{"compound": "Fe3Pd4Al8", "space_group": "I4/mmm", "method": "r²SCAN", "average volume per atom [A^3/atom]": 14.1}
{"compound": "ruthenium iridium oxide (RuIrO5)", "space_group": "P42/mnm", "method": "r²SCAN+rVV10", "average volume per atom [A^3/atom]": 11.1}
{"compound": "yttrium titanium nitride (YTi3N5)", "space_group": "C2/m", "method": "r²SCAN", "average volume per atom [A^3/atom]": 10.8}
{"compound": "VOF", "space_group": "P2/m", "method": "r²SCAN+U", "average volume per atom [A^3/atom]": 10.8}
{"compound": "iron molybdenum oxide (Fe2MoO6)", "space_group": "Pbcn", "method": "r²SCAN+U", "average volume per atom [A^3/atom]": 12.4}
{"compound": "La2Ni2Se5", "space_group": "P21/c", "method": "r²SCAN+rVV10", "average volume per atom [A^3/atom]": 22.0}
{"compound": "sodium ruthenium oxide (Na5RuO4)", "space_group": "C2/m", "method": "r²SCAN", "average volume per atom [A^3/atom]": 14.3}
{"compound": "W3Mo4Mn", "space_group": "Im-3m", "method": "r²SCAN", "average volume per atom [A^3/atom]": 15.5}
{"compound": "magnesium niobium chromium carbide (Mg3Nb4CrC8)", "space_group": "R-3m", "method": "PBEsol", "average volume per atom [A^3/atom]": 10.7}
{"compound": "NiCoCr3SiC", "space_group": "F-43m", "method": "r²SCAN", "average volume per atom [A^3/atom]": 10.8}
{"compound": "α-MoSi2", "space_group": "I4/mmm", "method": "PBEsol", "average volume per atom [A^3/atom]": 13.3, "experimental value": "volume 13.42 Å³/atom (diffraction)"}
{"compound": "V2OF2", "space_group": "P-3m1", "method": "r²SCAN+rVV10", "average volume per atom [A^3/atom]": 10.9}
{"compound": "calcium silver tantalum oxide (Ca2AgTaO6)", "space_group": "P21/m", "method": "r²SCAN", "average volume per atom [A^3/atom]": 12.9}
{"compound": "lithium vanadium molybdenum nitride (Li2VMo3N6)", "space_group": "P63/mcm", "method": "r²SCAN", "average volume per atom [A^3/atom]": 9.1}
{"compound": "cristobalite silicon(IV) oxide", "space_group": "P41212", "method": "r²SCAN", "average volume per atom [A^3/atom]": 14.3, "experimental value": "volume 14.40 Å³/atom (338 K, diffraction)"}
{"compound": "RuCrSbO7", "space_group": "C2221", "method": "r²SCAN+U+rVV10", "average volume per atom [A^3/atom]": 10.7}